| Crystal | Symmetry | Method | Remark | Pugh's ratio B/G | Longitudinal wave speed c_L [km/s] | Transverse sound velocity [km/s] | Average elastic wave velocity v_m [km/s] | Debye temperature θ_D [K] | κ_L,min [W/m-K] | lab value |
|---|---|---|---|---|---|---|---|---|---|---|
| LaMn4Si2 | Cmmm | r2SCAN | metallic, and in good metals electrons carry most of the heat | 1.25 | 5.53 | 3.44 | 3.79 | 433 | 1.0 | - |
| Ca2CoRhN2 | Pmmm | r2SCAN | metallic, and in good metals electrons carry most of the heat | 2.03 | 6.20 | 3.38 | 3.77 | 450 | 1.2 | - |
| K2CaYbBi2 | P-4m2, tetragonal | r2SCAN+rVV10 | - | 1.93 | 2.56 | 1.42 | 1.58 | 138 | 0.26 | - |
| Hf2InAl | P4/mmm | r2SCAN | metallic, and in good metals electrons carry most of the heat | 1.84 | 4.30 | 2.42 | 2.69 | 295 | 0.69 | - |
| Cu2C3S3 | P-1, triclinic | r2SCAN | metallic, and in good metals electrons carry most of the heat | 2.52 | 5.09 | 2.59 | 2.90 | 353 | 0.95 | - |
| C6H16F2N4O2 | P1, triclinic | r2SCAN+rVV10 | - | 3.46 | 4.57 | 2.09 | 2.35 | 354 | 1.2 | - |
| Sr2Y2Bi2P | I4/mmm, tetragonal | r2SCAN+rVV10 | metallic, and in good metals electrons carry most of the heat | 1.75 | 3.76 | 2.14 | 2.38 | 220 | 0.43 | - |
| LaSbO4 | P21/c | r2SCAN | - | 2.54 | 5.89 | 2.99 | 3.36 | 417 | 1.2 | - |
| Zr3Ni2PdAl3 | P-62m | r2SCAN | metallic, and in good metals electrons carry most of the heat | 2.41 | 5.94 | 3.07 | 3.43 | 401 | 1.0 | - |
| Ti4Mn2In5 | P2/m | r2SCAN | metallic, and in good metals electrons carry most of the heat | 1.49 | 4.73 | 2.82 | 3.12 | 349 | 0.81 | - |
| Ca2SnS4 | Pbam, orthorhombic | r2SCAN | - | 1.87 | 5.54 | 3.10 | 3.45 | 362 | 0.81 | - |
| Cu2FeSiS4 | Pmn2_1, orthorhombic | r2SCAN | - | 2.50 | 5.76 | 2.94 | 3.30 | 375 | 0.95 | - |
| SrRhIr2Ga4 | R-3m | r2SCAN | metallic, and in good metals electrons carry most of the heat | 1.92 | 4.25 | 2.36 | 2.63 | 300 | 0.73 | - |
| AgGaGeSe4 | I-4 | r2SCAN+rVV10 | - | 2.02 | 3.48 | 1.90 | 2.12 | 216 | 0.48 | - |
| manganese(III) phosphate | C2/c, monoclinic | r2SCAN+U | - | 1.43 | 6.79 | 4.09 | 4.52 | 605 | 1.7 | - |
| La2Fe3 | P-3m1, trigonal | r2SCAN+rVV10 | metallic, and in good metals electrons carry most of the heat | 1.98 | 2.93 | 1.61 | 1.80 | 189 | 0.43 | - |
| SrNiPdGa2 | I-4m2, tetragonal | r2SCAN | metallic, and in good metals electrons carry most of the heat | 3.90 | 3.66 | 1.60 | 1.81 | 201 | 0.53 | - |
| BiCu2O4 | I4_1/a, tetragonal | r2SCAN | - | 3.25 | 5.20 | 2.43 | 2.74 | 360 | 1.1 | - |
| MoCr4Al | F-43m | r2SCAN | metallic, and in good metals electrons carry most of the heat | 2.26 | 7.26 | 3.83 | 4.28 | 547 | 1.5 | - |
| Mg3Sb2 | P-3m1 | r2SCAN+rVV10 | - | 2.29 | 4.30 | 2.26 | 2.53 | 254 | 0.56 | longitudinal speed of sound 3.79 km/s, transverse speed of sound 1.98 km/s, Debye temperature 241 K (single crystal, calorimetric, T^3 term of low-temperature heat capacity) |
| La3Pt4Ga2 | C2/m, monoclinic | r2SCAN | metallic, and in good metals electrons carry most of the heat | 6.19 | 3.23 | 1.18 | 1.34 | 142 | 0.39 | - |
| PtAg2Au9 | P4/mmm, tetragonal | r2SCAN | metallic, and in good metals electrons carry most of the heat | 5.69 | 3.27 | 1.23 | 1.40 | 161 | 0.48 | - |
| Th2Re2Si2C | C2/m | r2SCAN | metallic, and in good metals electrons carry most of the heat | 1.89 | 4.61 | 2.57 | 2.86 | 322 | 0.77 | - |
| YCo4Ge6 | I-42m | r2SCAN | metallic, and in good metals electrons carry most of the heat | 2.13 | 5.53 | 2.97 | 3.32 | 400 | 1.0 | - |